Simulation summary

r2SCAN's bands fitted to HSE06's (with spin-orbit coupling) predicts that Sr4TiN4 (P-1) has a HSE06+SOC band gap of the bands used of 1.97 eV.
r2SCAN+rVV10 predicts that the Ba3LaO4(100) surface (C2/m) has an E_surf of 0.6 J/m2.
r2SCAN's bands fitted to HSE06's (with spin-orbit coupling) gives Zn2TeS (I-42d) (temperature: 600, bands: hse06, carriers: holes, doping: 19) a HSE06+SOC band gap of the bands used of 2.30 eV.
r2SCAN predicts that TbFe4Si2 (Pnnm) has a mean atomic volume of 14 Å³ per atom.
r2SCAN+rVV10 gives CdTe a lattice contribution to the thermal conductivity at 300 K, maximized over direction (Boltzmann equation, r2SCAN functional) of 5.52 W/mK.
r2SCAN predicts that the (311) surface of half-Heusler MgPdSb (F-43m) has an E_surf of 1.0 J/m2.
HSE06, on the structure from r2SCAN+U predicts that Gd2Mo3O12 (C2/c) has an ion-clamped dielectric constant of 3.89.
r2SCAN predicts that Tb4C2N (C2/m) has a mean atomic volume of 19 Å³ per atom.
Boltzmann equation in r2SCAN+U predicts that CoSn(PO4)2 (C2/m) (temperature: 300, grain: 50) has a mean fractional linewidth ⟨Γ/ω⟩ at T = 300 K from the r2SCAN+U phonon Boltzmann equation of 1.66 % and a coherence fraction κ_C/κ_L at 300 K (r2SCAN+U, BTE) of 3.60 %.
r2SCANh predicts that Lu2MoO6 (C2/c) (remark: without LO-TO splitting) has a highest Γ-point phonon frequency of 898 cm-1.
r2SCAN+rVV10 gives Mg2Zn3SeS4 (Cm) a bulk modulus of 70 GPa.
HSE06 gives fergusonite YTaO4 (C2/c) a calculated minimum direct band gap of 5.92 eV, a calculated E_g^SOC of 5.74 eV, a density of 7.56 g/cm³ and a decomposition energy ΔE_d (compound minus competing phases) of 6 meV atom⁻¹. Experiment gives it a band gap of 5.0 eV (transmittance) and an optical gap of 5.0 eV (single crystal, absorption edge from Tauc plots of polarized transmittance). Experiment gives YTaO4 (phase not stated) a density of 7.5 g/cm³ (Nb-activated phosphor).
r2SCAN with the gap of HSE06, with independent particles predicts that β-Si3N4 (P63/m) has an imaginary part of the film's refractive index at 193 nm of 0.01 and a 193 nm refractive index (RI) of the film of 2.36.
PBEsol predicts that Sr4As2O (I4/mmm) has a calculated minimum direct band gap of 1.14 eV.
anisotropic Eliashberg theory in r2SCAN predicts that La12Co5Ru (C2/m) has a r2SCAN superconducting critical temperature from the anisotropic Eliashberg equations of 5.6 K.
r2SCAN+rVV10 predicts that Ti3C2S (P63/mmc) has a net magnetization of 0.0 μB/atom.
r2SCAN gives Sr4Zn (Cmcm) a bulk modulus of 14 GPa.
r2SCAN predicts that Nb3Au2 (I4/mmm) has a density of 12.63 g/cm³, a decomposition energy ΔE_d (compound minus competing phases) of -33 meV atom⁻¹, a cohesion energy of 5.42 eV atom⁻¹ and a density of states at the Fermi energy of 0.68 per eV per atom.
Boltzmann equation in the hybrid HSE06 predicts that HgFe2O4 (Fd-3m) (temperature: 300) has a mean relative phonon linewidth at 300 K (BTE, HSE06) of 4.02 %.
r2SCAN+rVV10 gives Sr2YTaO6 (I4/m) a calculated electronic band gap of 4.4 eV. Experimentally, Sr2YTaO6 (P21/c) has a band gap of 4.7 eV (powder, diffuse reflectance).
r2SCAN+rVV10 predicts that Cu2MgSiSe4 (Pmn21) has a density of 4.74 g/cm³, a decomposition energy ΔE_d (compound minus competing phases) of 22 meV atom⁻¹ and a cohesion energy of 3.84 eV atom⁻¹. When it is measured, the density is 4.676 g/cm³ (orthorhombic, single crystal, calculated from X-ray cell).
r2SCAN predicts that AlB (R-3m) has a heat of formation of 0.0 eV atom⁻¹.
Meep, on r2SCAN predicts that ZrSi2-type HfGe2 has an ER of the wire-grid polarizer (WGP) at 365 nm of 38.5 dB and a wire-grid transmission for the passed polarisation at 365 nm of 64 %.
r2SCAN predicts that LiTi4N5 (I4/m) has a modulus of rigidity of 201 GPa and a Young's modulus E of 480 GPa.